At the r2SCAN meta-GGA level, RbAlO₂ (space group Cmce) shows a volume per atom of 16.7 Å³ per atom. When RbAlO2 (Fd-3m) is measured, the volume is 15.47 Å³/atom (diffraction). At the r2SCAN meta-GGA level, Y₂Ni₂Si (space group Immm) shows a volume per atom of 17.8 Å³ per atom. At the r2SCAN meta-GGA level, WC-type MoC shows a volume per atom of 10.4 Å³ per atom. According to r2SCAN meta-GGA, Na₅Li₆Mg₂ (space group P6/mmm) has a volume per atom of 27.6 Å³ per atom. At the r2SCAN+rVV10 level, KNi6Sn6 (space group R-3m) shows a volume per atom of 20.0 Å³ per atom. At the r2SCAN+rVV10 level, K₄CrAgP₂ (space group Pmma) shows a volume per atom of 27.7 Å³ per atom. According to r2SCAN meta-GGA, HfAuGa (space group F4̄3m) has a volume per atom of 20.1 Å³ per atom. According to HSE06 hybrid DFT, Rb₃Lu₂InO₆ (space group C2/m) has a volume per atom of 16.1 Å³ per atom. According to r2SCAN meta-GGA, Ni3Fe3O8 (space group R-3m) has a volume per atom of 10.0 Å³ per atom. At the r2SCAN meta-GGA level, Sr4Ni2O3(PO4)2 (space group R-3m) shows a volume per atom of 12.5 Å³ per atom. According to GGA-PBE, Ti2VH6 (space group I4/mmm) has a volume per atom of 6.9 Å³ per atom. At the r2SCAN meta-GGA level, NH4SnI3 (space group R3m) shows a volume per atom of 27.9 Å³ per atom. At the r2SCAN meta-GGA level, BaSrCu₂As₂ (space group P3̄m1) shows a volume per atom of 23.7 Å³ per atom. According to r2SCAN meta-GGA, PdSbO₄ (space group I4₁md) has a volume per atom of 11.6 Å³ per atom. At the r2SCAN meta-GGA level, Ba₂Ca₃AuSb₃ (space group P6₃/mcm) (nonmagnetic calculation) shows a volume per atom of 33.7 Å³ per atom. At the r2SCAN+rVV10 level, cubic double perovskite BaBiO₃ shows a volume per atom of 16.5 Å³ per atom. Measurements on BaBiO3 (Fm-3m) find a volume of 16.90 Å³/atom (diffraction).